| formula | symmetry | case | experimental value | functional | remark | result |
|---|---|---|---|---|---|---|
| hcp Al | P6_3/mmc, no. 194 | H_i× defect, 48-site supercell | - | WC | doubtful | electronic density of states near the Fermi level (within about 0.4 eV) 0.438 states/eV per atom |
| PtZn2 | Fm-3m, no. 225 | - | - | GGA-PBE | - | electronic density of states near the Fermi level (within about 0.4 eV) 0.313 states/eV per atom |
| ThCr2Si2-type BaPd2As2 | - | Y_Ba defect, 1 out of 5 | - | r²SCAN+rVV10 | - | electronic density of states near the Fermi level (within about 0.4 eV) 0.412 states/eV per atom |
| L21 Co2ZrGa | - | Pb_Ga defect, 1 out of 8 | - | r²SCAN | - | electronic density of states near the Fermi level (within about 0.4 eV) 0.471 states/eV per atom; spin polarisation of the electronic states near the Fermi level 37.13 %; net spin magnetic moment per cell 9.162 Bohr magnetons; largest single-site spin moment (m_max) 0.926 Bohr magnetons |
| InGaSe2 | P4/mmm, no. 123 | - | - | GGA-PBE | - | electronic density of states near the Fermi level (within about 0.4 eV) 0.411 states/eV per atom |
| SnPbSi3Ge5 | Cm, no. 8 | - | - | WC | - | electronic density of states near the Fermi level (within about 0.4 eV) 0.093 states/eV per atom |
| RbBi2 | Fd-3m, no. 227 | Cd_Bi defect, 25% Cd doping | - | revTPSS | doubtful | electronic density of states near the Fermi level (within about 0.4 eV) 0.492 states/eV per atom |
| CoAl3 | Pm-3m, no. 221 | Ni_Co defect, 11.1% Ni doping | - | GGA-PBEsol | - | electronic density of states near the Fermi level (within about 0.4 eV) 0.406 states/eV per atom |
| CuMnO2 | C2/m, no. 12 | Mg_Mn defect, 1 out of 9 | - | r²SCAN | not the ground state | electronic density of states near the Fermi level (within about 0.4 eV) 0.154 states/eV per atom; spin polarisation of the electronic states near the Fermi level 99.08 %; net spin magnetic moment per cell 31 Bohr magnetons; largest single-site spin moment (m_max) 3.322 Bohr magnetons |
| Ge3Si3C2 | P3m1, no. 156 | Sb_Ge defect (next to 1 Ge and 3 Si), 1 out of 12 | - | GGA-PBE | - | electronic density of states near the Fermi level (within about 0.4 eV) 0.192 states/eV per atom |
| A15 Nb3Au | - | - | - | r²SCAN+rVV10 | - | electronic density of states near the Fermi level (within about 0.4 eV) 1.143 states/eV per atom; G_Hill 68.79 GPa; polycrystalline Young's modulus (Hill) 185.0 GPa; C11 371.4 GPa; C12 112.5 GPa; C44 43.77 GPa |
| PdGa5 | I4/mcm | Pb substituting for Ga (2-fold site), 1 in 20 | - | GGA-PBEsol | - | electronic density of states near the Fermi level (within about 0.4 eV) 0.262 states/eV per atom |
| WMo3 | P4/mmm | Nb substituting for W, under +1.5% of biaxial strain in the (001) plane, 25% Nb | - | PW91 | - | electronic density of states near the Fermi level (within about 0.4 eV) 0.561 states/eV per atom |
| HfNbCN | R3m, no. 160 | Zr_Hf defect, 14.3% Zr doping | - | r²SCAN | - | electronic density of states near the Fermi level (within about 0.4 eV) 0.310 states/eV per atom |
| Ti2CN | R-3m, no. 166 | - | - | AM05 | - | electronic density of states near the Fermi level (within about 0.4 eV) 0.303 states/eV per atom |
| LaFeNi4 | P-6m2, no. 187 | - | LaFeNi4 (alloy, P6/mmm): ordered moment = 2.11 μB (for Fe, 20 K, neutron powder diffraction) | MS2 | - | electronic density of states near the Fermi level (within about 0.4 eV) 0.745 states/eV per atom; spin polarisation of the electronic states near the Fermi level -51.29 %; largest single-site spin moment (m_max) 2.737 Bohr magnetons |
| SrPdZnSi2 | I-4m2, no. 119 | - | - | GGA-PBE | - | electronic density of states near the Fermi level (within about 0.4 eV) 0.329 states/eV per atom |
| PtPd2NiSi4 | Pm, no. 6 | v_Pd× defect (next to 2 Pd, 2 Pt and 6 Si), 32-site supercell | - | GGA-PBE | - | electronic density of states near the Fermi level (within about 0.4 eV) 0.298 states/eV per atom |
| FeNi6 | R-3m, no. 166 | Mn_Ni defect (site 1 of 3), 4.17% Mn doping | - | GGA-PBE | - | electronic density of states near the Fermi level (within about 0.4 eV) 1.340 states/eV per atom; spin polarisation of the electronic states near the Fermi level -55.52 %; net spin magnetic moment per cell 27.77 Bohr magnetons; largest single-site spin moment (m_max) 3.071 Bohr magnetons |
| Y2ClF | - | 2D slab | - | GGA-PBE | doubtful | electronic density of states near the Fermi level (within about 0.4 eV) 0.941 states/eV per atom |
| spinel FeCr2S4 | Fd-3m, no. 227 | S_i× defect, 28-site supercell | - | GGA-PBEsol | - | electronic density of states near the Fermi level (within about 0.4 eV) 0.629 states/eV per atom; spin polarisation of the electronic states near the Fermi level 46.30 %; net spin magnetic moment per cell 8.008 Bohr magnetons; largest single-site spin moment (m_max) 2.641 Bohr magnetons |
| LiBC5 | Amm2, no. 38 | - | - | GGA-PBE | - | electronic density of states near the Fermi level (within about 0.4 eV) 0.024 states/eV per atom |
| TiWCP | P-6m2, no. 187 | v_C× defect, 32-site supercell | - | GGA-PBEsol | - | electronic density of states near the Fermi level (within about 0.4 eV) 0.376 states/eV per atom |
| Nb2GeSe | Imm2, no. 44 | - | - | LDA | - | electronic density of states near the Fermi level (within about 0.4 eV) 0.322 states/eV per atom |